First-principles data

We ran PET-OMat-S (machine-learned potential) on ordered In₀.₅Al₀.₅N (P3m1) and found that its V/N is 13.3 Å3/atom.
When VTiSi₂ (vanadium titanium silicide) (Cmmm) is calculated with DFT-PBEsol, the V/N is 13.4 Å3/atom.
When K₂PdO₂ (potassium palladium oxide) (Immm) is calculated with DFT-PBEsol, the V/N is 16.8 Å3/atom.
When calcium metastannate (R3̄) is calculated with rigid-ion Morse (force field), the V/N is 13.4 Å3/atom. Experimentally, it has a volume of 13.29 Å³/atom (diffraction).
We ran PET-OMat-S (machine-learned potential) on K3Zn2HgSb3 (R32) and found that its V/N is 34.1 Å3/atom.
When B₂PN (P4̄m2) is calculated with DFT-PBEsol, the V/N is 8.6 Å3/atom.
We ran MACE-MPA-0+D3(BJ) (machine-learned potential) on ordered Hf₀.₂₅Zr₀.₇₅Se₂ (P3̄m1) and found that its V/N is 24.4 Å3/atom.
When Si6Sn5Ge (P31m) is calculated with GFN1-xTB (tight binding), the V/N is 26.3 Å3/atom.